First-principles data

When WMo3N4 (space group C2/m) (+1% uniaxial strain along [001]) is calculated with DFT (r2SCAN), the volume is 10.1 Å3/atom.

When SbAl₄PAs₄ (space group R3m) is calculated with MACE-MPA-0 (machine-learned potential), the volume is 24.5 Å3/atom.

We ran EAM (force field) on TiTa₂Mo₅ (space group I4/mmm) (uniaxial strain ∥ [110]: -1.6%) and found that its volume is 16.2 Å3/atom.

When Hf3AuN (space group Pm-3m) (-1% biaxial strain in the (110) plane) is calculated with rVV10, the volume is 17.3 Å3/atom.

We ran HSE06+D3 on N₃Br (space group Cmc2₁) (external pressure of 4 GPa) and found that its volume is 15.4 Å3/atom.

When Y₈AsP₃Sb₄ (space group I4/mmm) is calculated with DFT (r2SCAN), the volume is 26.8 Å3/atom.

When Ni2CuSn (space group Amm2) is calculated with DFT-PBEsol, the volume is 12.8 Å3/atom. In the lab, Ni2CuSn (Fm-3m) shows a volume of 13.05 Å³/atom (diffraction).

We ran hybrid DFT (HSE06) on lakargiite (CaZrO₃) and found that its volume is 12.9 Å3/atom. When CaZrO3 (Pnma) is measured, the volume is 12.87 Å³/atom (diffraction).

When C₅₂H₆₂Si₂ (space group P-1) is calculated with MACE-MPA-0+D3(BJ) (machine-learned potential), the volume is 9.8 Å3/atom. In experiments on it, the volume is 9.86 Å³/atom (296 K, diffraction).

We ran DFT-PBEsol on Sc4AuAg2Cd (space group R-3m) (+3% uniaxial strain along [0001]) and found that its volume is 19.9 Å3/atom.

When Al₄Te₃O₃ (space group Cm) is calculated with DFT (r2SCAN), the volume is 21.7 Å3/atom.

When Al₂CS (space group R-3m) is calculated with r²SCAN-L, the volume is 12.0 Å3/atom.